First-principles data

Task: estimate the r2SCAN result for Sn2PbSi [P-6m2] (uniaxially strained by -1% along [0001]).
Answer: lattice parameter a 4.492 angstrom, lattice constant c 14.79 angstrom, density ρ 6.074 g/cm^3, mean nearest-neighbour distance 2.684 angstrom, shortest Si–neighbor distance in the first coordination shell 2.387 angstrom and maximum first-shell Si–neighbour separation r_max 2.702 angstrom

Task: estimate the HSE06 result for ScNbO4 [Cmc21] ((001) in-plane biaxial strain of +1.6%).
Answer: lattice parameter a 3.734 angstrom, cell parameter along the b axis 16.14 angstrom, lattice constant c 5.154 angstrom, density ρ 4.317 g/cm^3, mean nearest-neighbour distance 1.929 angstrom and maximum first-shell O–neighbour separation r_max 2.282 angstrom

Task: estimate the r2SCAN result for NiCuAl2 [P-6m2].
Answer: lattice parameter a 2.738 angstrom, lattice constant c 7.838 angstrom, density ρ 5.748 g/cm^3 and mean nearest-neighbour distance 2.484 angstrom

Q: What does r2SCAN give for AgInTe2 [P-4m2]?
A: The lattice parameter a is 4.547 angstrom, the lattice constant c is 6.587 angstrom, the density ρ is 5.827 g/cm^3 and the mean nearest-neighbour distance is 2.796 angstrom.
Measurements on AgInTe2 (chalcopyrite, I-42d) find a density of 6.12 g/cm³ (X-ray).

Q: What does r2SCAN give for C49 ZrSi2 ((001) in-plane biaxial strain of -3%)?
A: The lattice parameter a is 3.578 angstrom, the cell parameter along the b axis is 14.42 angstrom, the lattice constant c is 3.727 angstrom, the density ρ is 5.093 g/cm^3, the mean nearest-neighbour distance is 2.558 angstrom and the shortest Zr–neighbor distance in the first coordination shell is 2.691 angstrom.
Experiment gives ZrSi2 (Cmcm) a = 3.697, b = 14.74, c = 3.666 Å (powder, Debye-Scherrer X-ray diffraction, on the paper's own axes). Experiment gives unstrained ZrSi2 (orthorhombic, Cmcm) a density of 4.88 g/cm³ (theoretical density).

Q: What does r2SCAN give for Ga5BAs6 [Pmm2]?
A: The lattice parameter a is 3.897 angstrom, the cell parameter along the b axis is 11.73 angstrom, the lattice constant c is 5.532 angstrom, the density ρ is 5.311 g/cm^3 and the mean nearest-neighbour distance is 2.327 angstrom.

Q: What does HSE06 give for YAlO3 [R-3c] ((0001) in-plane biaxial strain of +2.4%)?
A: The lattice parameter a is 5.379 angstrom, the lattice constant c is 12.48 angstrom, the density ρ is 5.221 g/cm^3, the mean nearest-neighbour distance is 1.986 angstrom, the shortest Al–neighbor distance in the first coordination shell is 1.917 angstrom and the maximum first-shell Al–neighbour separation r_max is 1.917 angstrom.
Measurements on YAlO3 (orthorhombic, Pnma) find a density of 5.35 g/cm³ (single crystal, undoped).

Q: What does rev-vdW-DF2 give for 3R-MoS2 [R3m] ((0001) in-plane biaxial strain of -1.6%)?
A: The lattice parameter a is 3.123 angstrom, the lattice constant c is 18.63 angstrom, the density ρ is 5.067 g/cm^3, the mean nearest-neighbour distance is 2.401 angstrom, the shortest S–neighbor distance in the first coordination shell is 2.401 angstrom and the maximum first-shell S–neighbour separation r_max is 2.402 angstrom.
In experiments on unstrained MoS2 (3R, R3m), a = 3.16, c = 18.33 Å and the density is 5.0098 g/cm³ (single crystal).

Q: What does r2SCAN give for YZrSn2 [Pm]?
A: The lattice parameter a is 4.256 angstrom, the cell parameter along the b axis is 4.263 angstrom, the lattice constant c is 5.936 angstrom, the density ρ is 6.895 g/cm^3, the mean nearest-neighbour distance is 3.002 angstrom and the mean interatomic distance between zirconium and its 9 nearest neighbouring atoms is 3.224 angstrom.

Q: What does r2SCAN give for GaAl3PAs3 [P3m1]?
A: The lattice parameter a is 3.968 angstrom, the lattice constant c is 13.05 angstrom, the density ρ is 3.792 g/cm^3 and the mean nearest-neighbour distance is 2.423 angstrom.

Q: What does r2SCAN give for wurtzite BP [P63mc] (uniaxially strained by +1.6% along [11-20])?
A: The lattice parameter a is 3.196 angstrom, the lattice constant c is 5.287 angstrom, the density ρ is 2.942 g/cm^3, the mean nearest-neighbour distance is 1.958 angstrom, the shortest B–neighbor distance in the first coordination shell is 1.958 angstrom and the maximum first-shell B–neighbour separation r_max is 1.981 angstrom.
When unstrained BP (cubic, F-43m) is measured, the density is 2.97 g/cm³ (theoretical density).

Task: estimate the PBEsol result for Co4GaAlSn2 [Pmmm].
Answer: lattice parameter a 3.014 angstrom, cell parameter along the b axis 4.180 angstrom, lattice constant c 8.362 angstrom, density ρ 8.982 g/cm^3 and mean nearest-neighbour distance 2.570 angstrom